AlGa₂N₃ (#36)
functional: evGW0
calculated energy band gap: 4.60 eV
experiment: AlGa2N3 (alloy, P63mc): band gap 4.09 eV (film, photoluminescence peak)

Mg2IrSn (P63/mmc), (0001) surface
functional: DFT-r2SCAN
surface energy per unit area: 0.95 J/m^2

CrSi (chromium monosilicide) (#198), without spin polarization
functional: DFT-r2SCAN
calculated energy band gap: 0.00 eV
experiment: CrSi (P213): band gap 0 eV (metallic, no gap)

BiAsO₄ (bismuth arsenate) (#14)
functional: DFT-r2SCAN
formation energy: -1.42 eV/atom
experiment: BiAsO4 (phase not stated): formation enthalpy -1.3736 eV/atom (298.15 K)

PdBa₂Ge₃ (#69)
functional: DFT-r2SCAN
shear modulus of elasticity: 31 GPa
Young's modulus E: 79 GPa

As₂SO₆ (#18)
functional: DFT-HSE06
calculated smallest direct gap: 6.02 eV

CaAl2Se4 (Cccm)
functional: DFT-HSE06
calculated energy band gap: 3.89 eV

orthorhombic SiP2 (Pbam)
functional: r2SCAN+rVV10
bulk modulus K: 26 GPa
experiment: SiP2 (phase not stated): bulk modulus 128.4 GPa (298 K)

Si₃P₄ (#121)
functional: DFT-r2SCAN
density: 2.60 g/cm³
energy relative to the most stable decomposition products: 22 meV atom⁻¹
cohesion energy: 4.09 eV/atom

Ag3PbF6 (R-3)
functional: DFT-r2SCAN
net magnetization: 0.00 μ_B/atom

ZrHf₂Si₂ (#127)
functional: DFT-r2SCAN
formation energy: -0.85 eV/atom

Ga₄MnZnSe₈ (#81), temperature: 300
functional: Boltzmann equation in PBEsol
average phonon linewidth-to-frequency ratio at 300 K from the Boltzmann transport equation with PBEsol: 1.00 %
interband tunnelling share of κ_lat at 300 K (Boltzmann equation, PBEsol functional): 2.00 %

In₄Se₃ (tetraindium triselenide) (#58)
functional: G0W0 from r2SCAN (with r2SCAN's spin-orbit coupling added)
calculated lowest direct G₀W₀ quasiparticle gap including SOC: 0.78 eV
smallest vertical gap minus band gap by single-shot GW including spin-orbit effects: 0.02 eV

Zn₂HgMgSe₄ (#121)
functional: DFT-r2SCAN
density: 5.54 g/cm³
energy relative to the most stable decomposition products: 20 meV atom⁻¹
cohesion energy: 2.74 eV/atom

BaAgZn (P-6m2)
functional: DFT-r2SCAN
formation energy: -0.25 eV/atom

BaThCd4 (P6/mmm)
functional: DFT-r2SCAN
density: 7.52 g/cm³
energy relative to the most stable decomposition products: -7 meV atom⁻¹
cohesion energy: 2.35 eV/atom
DOS at EF: 0.68 per eV per atom

ordered CdTe₀.₇₅Se₀.₂₅(010) surface (#25)
functional: DFT-r2SCAN
surface energy per unit area: 0.28 J/m^2

olivine-type cadmium orthogermanate (#62)
functional: r2SCAN+rVV10
formation energy: -1.61 eV/atom

Rb3Pd4F12 (Im-3m)
functional: DFT-r2SCAN
cell volume per atom: 15.9 Å^3/atom

Ga₄RhLa (#63)
functional: anisotropic Eliashberg theory in r2SCAN
anisotropic Eliashberg Tc (r2SCAN, with any spin-orbit correction): 0.4 K

BaGaBO₃F₂ (#176)
functional: DFT-r2SCAN
net magnetization: 0.00 μ_B/atom

Mn₃NaBr₈ (#12)
functional: r2SCAN+U+rVV10, quasi-harmonic to first order
average linear thermal expansion coefficient at 300 K (r2SCAN+U): 28.8 ppm/°C
mode-averaged Gruneisen parameter ⟨γ⟩ at T = 300 K calculated with r²SCAN+U: 1.03
thermal pressure coefficient (∂P/∂T)_V at 300 K (r2SCAN+U): 1.55 MPa/K

SnScTh (#139)
functional: DFT-r2SCAN
shear modulus of elasticity: 38 GPa
Young's modulus E: 99 GPa

Al₂Mg₅Te₈ (#119)
functional: DFT-r2SCAN
TD-DFT reflectivity R at λ = 58.4 nm: 1.73 %
TD-DFT reflectivity R at λ = 30.4 nm: 0.01 %
TD-DFT optical penetration depth δp at λ = 58.4 nm: 65.7 nm
TD-DFT optical penetration depth δp at λ = 30.4 nm: 139.3 nm